Computed values

PBE0 gives SnSb4Te7 in P-3m1 (remark: doubtful) a calculated smallest direct gap of 0.920 eV.
In experiments on unstrained Ba3Lu4O9 (R3), the band gap is 5.64 eV (powder, diffuse reflectance). HISS+SOC predicts that barium lutetium oxide (Ba3Lu4O9) in R3 (sheared by +1.5% between the [1-100] and [0001] axes) has a calculated smallest direct gap of 5.695 eV.